Simulation summary

Formula & Space group & Case & experiment & Theory & Result \\
\hline
Li5VO4 & Pmn21 & - & - & PBE+U & lattice constant a 7.358 Å; lattice constant b 5.100 Å; lattice constant c 5.124 Å \\
W$_3$Ti & C2/m & under uniaxial strain of -2% in the [010] direction & - & r2SCAN & lattice constant a 9.598 Å; lattice constant b 4.379 Å; lattice constant c 6.386 Å; density 15.73 g/cm³; mean distance to the nearest neighbour 2.702 Å; shortest distance from W to its first shell of neighbours 2.691 Å \\
Ge$_2$SbScSe$_5$ & - & isolated sheet & - & PBEsol & lattice constant a 3.921 Å; mean distance to the nearest neighbour 2.726 Å; height between the outermost atoms 12.96 Å; shortest distance from Se to its first shell of neighbours 2.601 Å; longest distance from Se to its first shell of neighbours 2.973 Å \\
EuMn4P12 & Im-3, cubic & - & - & PBE+U & lattice constant a 7.966 Å \\
Zn2SSe & P3m1 & +1% biaxial strain in the (0001) plane & - & PBE & lattice constant a 3.982 Å; lattice constant c 6.438 Å; density 4.541 g/cm³; mean distance to the nearest neighbour 2.397 Å; shortest distance from Zn to its first shell of neighbours 2.361 Å; longest distance from Zn to its first shell of neighbours 2.487 Å \\
Fe$_2$Cr$_3$Si$_3$ & Ibam & - & - & PBE & lattice constant a 8.982 Å; lattice constant b 8.998 Å; lattice constant c 4.558 Å \\
PrCrSe3 & Pnma & - & - & PBE & lattice constant a 8.077 Å; lattice constant b 3.965 Å; lattice constant c 13.91 Å \\
γ-MoC & - & under uniaxial strain of +1% in the [0001] direction & unstrained MoC (WC type, P-6m2): density = 8.774 g/cm³ (298 K, theoretical, from lattice constants); unstrained MoC (hexagonal, P-6m2): a = 2.901, c = 2.786 Å (diffraction database reference) & PBE & lattice constant a 2.911 Å; lattice constant c 2.856 Å; density 8.551 g/cm³; mean distance to the nearest neighbour 2.206 Å; shortest distance from C to its first shell of neighbours 2.206 Å; longest distance from C to its first shell of neighbours 2.206 Å \\
Fe$_{15}$Mn$_2$Sm$_2$ & R-3m & - & - & PBE & lattice constant a 8.358 Å; lattice constant c 12.36 Å \\
SnSi & F-43m & - & - & PBEsol & lattice constant a 5.996 Å; density 4.523 g/cm³; mean distance to the nearest neighbour 2.596 Å; shortest distance from Sn to its first shell of neighbours 2.596 Å; longest distance from Sn to its first shell of neighbours 2.596 Å \\
Sn$_4$Ni$_4$AuAg & Pm & under uniaxial strain of +2.4% in the [010] direction & - & LDA & lattice constant a 5.212 Å; lattice constant b 4.314 Å; lattice constant c 7.231 Å; density 10.36 g/cm³; mean distance to the nearest neighbour 2.538 Å; shortest distance from Ni to its first shell of neighbours 2.460 Å \\
AlGa$_2$Sb$_3$ & P3m1 & - & - & PBEsol & lattice constant a 4.317 Å; lattice constant c 21.35 Å; density 5.125 g/cm³; mean distance to the nearest neighbour 2.649 Å; shortest distance from Sb to its first shell of neighbours 2.646 Å; longest distance from Sb to its first shell of neighbours 2.674 Å \\